Computed values

According to PW91, RuCo [Pm-3m] has a magnetic moment per atom of 0.79 μB per atom.

At the DFT-PBE level, CaNi<sub>2</sub>O<sub>4</sub> [I4<sub>1</sub>/a] shows a magnetic moment per atom of 0.29 μB per atom.

According to DFT-PBE, VO [I4/mmm] (under an applied pressure of 4 GPa) has a magnetic moment per atom of 0.00 μB per atom.

According to DFT-PBE, a sheet of VO2 has a magnetic moment per atom of 0.22 μB per atom.

According to PBE+D3(BJ), VPtSSe3 [P3m1] (-1.6% biaxial strain in the (0001) plane) has a magnetic moment per atom of 0.18 μB per atom.

At the MS2 level, SrBeTiPb2 [P4/nmm] (+0.75% biaxial strain in the (001) plane) (remark: doubtful) shows a magnetic moment per atom of 0.38 μB per atom.

According to DFT-PBEsol, LiMgZnMn<sub>3</sub>O<sub>8</sub> [R3m] (-0.75% (0001) biaxial strain) has a magnetic moment per atom of 0.57 μB per atom.

According to DFT-PBEsol, beta-FeB [Pnma] (under biaxial strain of +1.6% in the (001) plane, other dimensions fixed) has a magnetic moment per atom of 0.58 μB per atom. In experiments on unstrained FeB (FeB type, Pnma), the saturation moment per atom is 0.56 μB (bulk magnetic measurements).

At the DFT-r2SCAN level, GeFe2O4 [Fd-3m] shows a magnetic moment per atom of 1.14 μB per atom.

According to DFT-PBEsol, Fe<sub>11</sub>Ni [P-6m2] (at the lattice parameters of Ru<sub>11</sub>Ni) has a magnetic moment per atom of 2.55 μB per atom.

At the DFT-PBEsol level, MnGa<sub>2</sub>SiO<sub>6</sub> [P-6m2] (under an applied pressure of 6 GPa) shows a magnetic moment per atom of 0.42 μB per atom.

According to DFT-PBE, NaFeO<sub>2</sub> [C2/m] (-1.5% (001) biaxial strain) has a magnetic moment per atom of 0.00 μB per atom. Experiment gives unstrained NaFeO2 (R-3m) a saturation moment per atom of 1.25 μB (in a saturating field, pulsed-field magnetization to 25 T).

According to DFT-r2SCAN, K<sub>2</sub>B<sub>4</sub>MnO<sub>9</sub> [C2] has a magnetic moment per atom of 0.19 μB per atom.

According to LAK, MnZn<sub>4</sub>Se<sub>5</sub> [R3m] has a magnetic moment per atom of 0.50 μB per atom.

At the DFT-PBE level, CrCoAs<sub>2</sub> [Pmc2<sub>1</sub>] shows a magnetic moment per atom of 0.41 μB per atom.

According to PBE+U, NaMnIrO<sub>4</sub> [P4<sub>3</sub>22] has a magnetic moment per atom of 0.43 μB per atom.

According to DFT-PBEsol, L12 Pd3Fe [Pm-3m] (+2.4% biaxial strain in the (001) plane) has a magnetic moment per atom of 1.06 μB per atom. Measurements on unstrained Pd3Fe (Cu3Au type (L1_2), Pm-3m) find a saturation moment per atom of 0.975 μB.

According to PBE+U, NaBa<sub>3</sub>VO<sub>6</sub> [R-3c] has a magnetic moment per atom of 0.00 μB per atom.

According to DFT-PBEsol, face-centered cubic Co has a magnetic moment per atom of 1.58 μB per atom. As measured, it has a saturation moment per atom of 1.7 μB (close-packed cubic).

At the PW91 level, full-Heusler FeCo<sub>2</sub>Si (-0.5% (001) biaxial strain) shows a magnetic moment per atom of 1.29 μB per atom. Measurements on unstrained FeCo2Si (L2_1, Fm-3m) find a saturation moment per atom of 1.477 μB (10.2 K).

According to DFT-r2SCAN, LiMgCrF<sub>6</sub> [P321] has a magnetic moment per atom of 0.33 μB per atom.

According to DFT-PBE, MnFe<sub>2</sub>Pd<sub>3</sub> [P4/mmm] (shear strain of +4.5% between the [001] and [100] directions) has a magnetic moment per atom of 1.82 μB per atom.

At the DFT-HSE06 level, BiMnSe<sub>3</sub> [C2/m] shows a magnetic moment per atom of 0.00 μB per atom.

According to DFT-PBEsol, Mn<sub>2</sub>S<sub>3</sub> [R-3c] has a magnetic moment per atom of 0.00 μB per atom.